DFT results

Crystal	Space group	Theory	Volume [Å³/atom]	experiment
TlHPO<sub>3</sub>	P2<sub>1</sub>/c	DFT-r2SCAN	15.3	-
MgBaGe	P4/nmm	DFT-r2SCAN	28.8	volume = 28.42 Å³/atom (diffraction)
KFr<sub>2</sub>SbBr<sub>6</sub>	Fm-3m	r²SCAN+rVV10	39.9	-
VAgF<sub>6</sub>	R-3	DFT-r2SCAN	13.9	-
Tl2SrVCl6	R-3	r²SCAN+U+rVV10	27.9	-
FeK<sub>3</sub>F<sub>6</sub>	Fm-3m	r²SCAN+U	17.0	-
TlBa2YO5	Cmc21	DFT-r2SCAN	16.9	-
Li<sub>3</sub>Co<sub>3</sub>P<sub>4</sub>O<sub>16</sub>	P1	r²SCAN+U	11.3	-